DFT results

According to r2SCAN meta-GGA, Ca2Pt9Ga8 in No. 166 has a magnetic moment of 0.00 μB/atom.

According to linear response in r²SCAN, SrAlSn in P3m1 has an EPC constant λ calculated with r2SCAN of 0.64.

At the DFT (PBEsol) level, a (02-21)-oriented Zn4Zr3TiN8 surface in No. 156 (remark: may be polar) shows a surface formation energy of 1.34 J/m^2.

According to r2SCAN meta-GGA, Ta16B15 in No. 5 has a rigidity modulus of 203 GPa and an elastic modulus (E) of 495 GPa.

According to HSE06 hybrid DFT, CsZnSF in No. 63 has a formation enthalpy of -1.73 eV per atom.

According to r²SCAN+rVV10, a (0 1 0)-oriented InPb3Bi surface in No. 8 has a surface formation energy of 0.48 J/m^2.

According to r2SCAN meta-GGA, Cu2Zn2Ga in No. 164 has a volumetric mass density of 7.63 g/cm^3, a decomposition energy (negative if stable) of 34 meV per atom, a cohesive energy per atom of 2.80 eV per atom and a total density of states (TDOS) at EF of 0.22 per eV per atom.

At the r2SCAN meta-GGA level, a (1 0 -1)-oriented Li10Au3Zn4GaAl2As10 surface in No. 5 shows an ionization energy of 4.17 eV.

At the r2SCAN meta-GGA level, Nb3B4Se in No. 187 shows a formation enthalpy of -0.73 eV per atom.

At the r2SCAN meta-GGA level, MnSiN2 in No. 33 shows a Λ50 at room temperature (phonon BTE, r2SCAN) of 496.1 nm, a r2SCAN BTE 4ph share of heat-carrying phonon scattering at room temperature of 4.9 % and a κL(isotopically pure)/κL(natural) − 1 (r2SCAN, 300 K) of 0.2 %.

According to r2SCAN meta-GGA, Ag2Be9S10 in No. 115 has a magnetic moment of 0.00 μB/atom.

According to r2SCAN meta-GGA, AgCl in No. 216 (spin polarization neglected) has a formation enthalpy of -0.59 eV per atom. When AgCl (cubic, Fm-3m) is measured, the formation enthalpy is -0.658 eV/atom (293 K).

According to r2SCAN meta-GGA, MgAl2S4 in No. 82 has a calculated direct gap Eg^dir of 3.95 eV. As measured, MgAl2S4 (Pnma) has a band gap of 4.14 eV (single crystal, 300 K, optical energy gap).

At the r2SCAN meta-GGA level, Ti3W in No. 194 shows a volumetric mass density of 8.13 g/cm^3, a decomposition energy (negative if stable) of 222 meV per atom, a cohesive energy per atom of 5.31 eV per atom and a total density of states (TDOS) at EF of 1.65 per eV per atom.

At the phonons alone in r²SCAN, at 300 K level, CsCl-type CaPd in No. 221 (spin-orbit: if heavy) shows a phonon-limited electrical resistivity at room temperature (r2SCAN, including any spin-orbit correction) of 7.29 μΩ-cm and an electron λ_mfp (300 K, r2SCAN, any SOC correction applied) of 24.4 nm.

At the HSE06 hybrid DFT level, Zn2InNS2 in No. 36 shows a calculated band gap Eg of 2.30 eV.